Computed values

Task: estimate the PBEsol result for monoclinic Sc8RuCu2 [C2/m].
Answer: wavenumber of the lowest-lying optical phonon at the Brillouin zone centre (negative if imaginary) 71.20 cm^-1

Q: What does PBEsol give for CdHgZn2Se4 [Pm]?
A: The mean atomic volume is 25.3 Å^3/atom.

Task: estimate the HSE06 result for S_As in monoclinic K3BAs2 [C2/c] (substituted fraction x = 1/8).
Answer: lattice constant a 9.521 Å, lattice constant b 9.212 Å, c-axis lattice parameter 9.182 Å, mean dopant–nearest-neighbour distance 1.793 Å and change in average atomic volume -1.143 %

Task: estimate the rev-vdW-DF2 result for neutral V_Se (site 1 of 4) in orthorhombic TaNb2MoSe8 [Pmm2] (24-atom host supercell, chemical potentials taken from the elemental phases).
Answer: formation enthalpy 2.40 eV

Task: estimate the rVV10 result for a freestanding sheet of trigonal Nb3SBr7 [P3m1] (1 ML).
Answer: cleaving energy 0.36 J/m^2

Q: What does r2SCAN+SOC give for the (11-20) surface of Sc2SbS [R3m] (5.6 Å film)?
A: The surface formation energy is 1.01 J/m^2.

Q: What does HSE06 give for tetragonal Cs2LiDyBr6 [P4/mmm] (remark: doubtful: the run may have ended in a false, metastable or unconverged electronic or spin state)?
A: The highest spin moment of any atom is 4.899 μ_B.

Task: estimate the LDA result for the (001) facet of monoclinic AgBS2 [C2/c] (film 9.2 angstroms in thickness).
Answer: calculated bandgap 1.62 eV

Q: What does r2SCAN give for the (0001) facet of trigonal CdSb2 [P-3m1] (film 11.0 angstroms in thickness)?
A: The surface formation energy is 0.85 J/m^2.

Task: estimate the HSE06 result for Au substituting for Al in α-Al2O3 [R-3c] (1 in 16) (remark: doubtful: it includes the strain energy of another functional's geometry).
Answer: energy of substitution 11.07 eV

Q: What does HSE06 give for S_O (site 2 of 3) in tetragonal Sr2MnGe2O7 [P-421m] (substituted fraction x = 1/28)?
A: The calculated widest band gap in the vicinity of the Fermi level is 3.260 eV, the calculated E_gap (HOMO-LUMO) is 3.260 eV, the cell spin magnetic moment is 20 μ_B and the highest spin moment of any atom is 4.256 μ_B.
Experiment gives undoped Sr2MnGe2O7 (P-421m) a band gap of 3.5 eV (powder, diffuse reflectance).

Q: What does MACE-MPA-0 (machine-learned potential) give for the (001) surface of RhSbS [P213] (9.0 Å film)?
A: The surface formation energy is 0.86 J/m^2.

Q: What does r2SCAN+D3(BJ)-ATM give for the (001) facet of cubic Nb4InTe4Se4 [F-43m] (film 5.5 angstroms in thickness) (remark: doubtful: it includes the strain energy of another functional's geometry)?
A: The surface formation energy is 0.44 J/m^2.

Task: estimate the SevenNet-0 (machine-learned potential) result for the (100) facet of monoclinic La2Ag2O5 [C2/m] (film 18.4 angstroms in thickness).
Answer: surface formation energy 0.49 J/m^2

Q: What does PBEsol give for the (100) surface of TiTa8 [I4/mmm] (9.8 Å film)?
A: The average DOS within approximately ±0.2 eV of the Fermi level is 0.883 states/eV per atom.

Q: What does LDA give for the (010) facet of orthorhombic Ag2SiSeTe2 [Cmc21] (film 7.4 angstroms in thickness)?
A: The valence band maximum below the vacuum level is 5.42 eV.